crystal  space group  case  theory  remark  result  measured
ordered Ga₀.₇₅Al₀.₂₅P₀.₅As₀.₅  Amm2  -2.4% [010] uniaxial strain  PET-OMat-S+D3(BJ) (machine-learned potential)  -  cell volume per atom 21.2 Å³/atom  -
Zr2HfN3  Immm  -  PET-OMat-S (machine-learned potential)  -  polycrystalline shear modulus in the Voigt-Reuss-Hill approximation 131.0 GPa; polycrystalline Young's modulus (Hill) 332.8 GPa; νH 0.270; longitudinal wave velocity of the polycrystalline aggregate 6.684 km/s; shear sound speed (polycrystalline) 3.751 km/s; Debye temperature from elastic constants 543.2 K  -
In₂Si₂O₇ (indium disilicate)  C2/m  +0.75% isotropic strain within the (100) plane  PBE+D3(BJ)  -  electron effective mass m* 0.34 m0  -
ordered Ga₁.₅Al₀.₅O₃  R3  +3% equibiaxial strain in (0001), other strain components zero  GLLB-SC  -  calculated bandgap energy 4.44 eV  Ga1.5Al0.5O3 (alloy, monoclinic beta, C2/m): band gap 5.15 eV (film, XPS energy loss onset)
ZrMoSe3Te  P3m1  -0.8% biaxial strain in the (0001) plane  r²SCAN+rVV10  -  N(E) within ~0.2 eV of EF 0.359 states/eV per atom; strain-induced change in total energy 1.030 meV atom⁻¹; half-trace of the in-plane stress tensor (compression negative) -0.904 GPa  -
HfCo₆Ge₄Si₂  P6̄m2  -  AM05  -  N(E) within ~0.4 eV of EF 0.673 states/eV per atom  -
Pd-Hg compound Pd₃Hg  Pm3̄m  -  PBEsol  -  N(E) within ~0.2 eV of EF 0.990 states/eV per atom; mean Fermi velocity ⟨vF⟩ 3.527 10⁵ m/s; polycrystalline shear modulus in the Voigt-Reuss-Hill approximation 41.04 GPa; polycrystalline Young's modulus (Hill) 114.2 GPa; second-order elastic constant C11 202.9 GPa; second-order elastic constant C12 161.8 GPa  -
lead hafnium tin oxide Pb₂HfSnO₆  P4/mmm  -  MACE-MPA-0 (machine-learned potential)  -  cell volume per atom 14.2 Å³/atom  -
strontium titanium lead oxide Sr₂TiPbO₆  P4/mmm  -  LDA  -  calculated bandgap energy 0.40 eV  -
hafnium tin sulfide HfSn₃S₈  R3̄m  +0.5% isotropic strain within the (0001) plane  r2SCAN  -  hole eff. mass (directional harmonic avg.) 0.948 m0  -
ordered Al₀.₇₅In₀.₂₅  Pm3̄m  +1.5% equibiaxial strain in (111), other strain components zero  PBE  -  calculated bandgap energy 0.00 eV  -
NiCo₂SiGe  P3m1  sheared by +4.5% between the [112̄0] and [0001] axes  PBEsol  -  N(E) within ~0.2 eV of EF 0.772 states/eV per atom; strain-induced change in total energy 5.267 meV atom⁻¹; stress in shear 3.153 GPa  -
Na-Eu-Cd compound NaEuCd₂  P4/mmm  -  PBEsol  doubtful  mean Fermi velocity ⟨vF⟩ 3.520 10⁵ m/s  -
ordered Si₀.₅Ge₀.₂₅Sn₀.₂₅  Cm  -3.6% [100] uniaxial strain  LDA  -  N(E) within ~0.4 eV of EF 0.134 states/eV per atom; strain-induced change in total energy 11.74 meV atom⁻¹; longitudinal stress in uniaxial tension (+) or compression (−) -4.412 GPa  -
Na-Cd-Pb compound Na₂CdPb  F4̄3m  -  LAK  -  cell volume per atom 26.8 Å³/atom  volume 25.22 Å³/atom (diffraction)
tin tungsten telluride SnWTe₈  P422  in the TiWTe₈ lattice  PET-OMat-S (machine-learned potential)  without LO-TO splitting  top zone-centre optical mode 151 cm⁻¹  -
Pb₂SbTaS₆  C2/m  -  SevenNet-l3i5 (machine-learned potential)  -  polycrystalline shear modulus in the Voigt-Reuss-Hill approximation 12.73 GPa; polycrystalline Young's modulus (Hill) 35.36 GPa; νH 0.389; longitudinal wave velocity of the polycrystalline aggregate 3.404 km/s; shear sound speed (polycrystalline) 1.453 km/s; Debye temperature from elastic constants 167.1 K  -
Ag-Co-Al compound AgCoAl  I4mm  +1.5% isotropic strain within the (001) plane  PBEsol  -  out-of-plane strain ε⊥ for the (001) orientation -2.046 %  -
wurtzite GaAs  P63mc  -2.4% biaxial strain in the (0001) plane  Tersoff (force field)  -  cell volume per atom 21.9 Å³/atom  unstrained GaAs (F-43m): volume 22.59 Å³/atom (diffraction)
ScTaPd2Ga2  Pmc21  -  r2SCAN  -  N(E) within ~0.4 eV of EF 0.630 states/eV per atom  -
10H-silicon carbide  P3m1  -  PBEsol  -  calculated bandgap energy 1.89 eV  SiC (phase not stated): band gap 2.3 eV (298 K, one of two polymorphs)
Ba2ZrS4  I4/mmm  -  PBE  -  lattice parameter a 4.999 angstrom; c lattice constant 15.88 angstrom; volumetric mass density 4.134 g cm⁻³; mean nearest-neighbour distance 2.697 angstrom  a = 4.854, c = 15.911 Å (single crystal, 100 K, single-crystal X-ray diffraction)
ordered Hf₀.₅Zr₀.₅SnSe₄  -  2D form  LDA  -  electron effective mass m* 0.52 m0  -
HgTe  P3221  -  PBE  -  cell volume per atom 33.0 Å³/atom  HgTe (F-43m): volume 33.85 Å³/atom (diffraction)
terbium cobalt phosphide Tb₃Co₄P₄  Pmmm  -  PBE  -  lattice parameter a 3.825 angstrom; b-axis length 3.861 angstrom; c lattice constant 11.52 angstrom  -
ordered PbSe₀.₅Te₀.₅  P3m1  -  PET-OMat-S (machine-learned potential)  -  cell volume per atom 40.9 Å³/atom  -
NiAl2  I4/mmm  -1% biaxial strain in the (001) plane  PBEsol  -  lattice parameter a 3.111 angstrom; c lattice constant 8.100 angstrom; volumetric mass density 4.772 g cm⁻³; mean nearest-neighbour distance 2.533 angstrom; minimum first-shell coordination distance d_min of Al 2.531 angstrom; maximum first-shell Al–neighbour separation r_max 2.784 angstrom  -
GeSb₂SeTe₃  -  2D form, +1.2% in-plane uniaxial strain perpendicular to the shortest lattice vector  PBE0@PBE  doubtful  conduction band minimum below the vacuum level 4.67 eV  -
SnSe (tin selenide)  -  2D form, biaxially strained in plane by +1.2%  HSE06@PBE  -  calculated direct band gap 1.437 eV  -
ordered BaZr₀.₅Hf₀.₅O₃  P4/mmm  -  HSE06@PBE  -  calculated bandgap energy 5.09 eV  -
cesium nickel cadmium oxide Cs₆NiCdO₂  P6̄m2  -  PBE  -  lattice parameter a 8.402 angstrom; c lattice constant 7.294 angstrom; volumetric mass density 3.726 g cm⁻³; mean nearest-neighbour distance 3.125 angstrom; minimum first-shell coordination distance d_min of Cs 2.845 angstrom; maximum first-shell Cs–neighbour separation r_max 2.870 angstrom  -
Zr-Nb-V-Re compound Zr₂NbV₂Re  C2/m  +1.5% isotropic strain within the (010) plane  PBE  -  N(E) within ~0.2 eV of EF 1.140 states/eV per atom; strain-induced change in total energy 5.451 meV atom⁻¹; half-trace of the in-plane stress tensor (compression negative) 3.086 GPa  -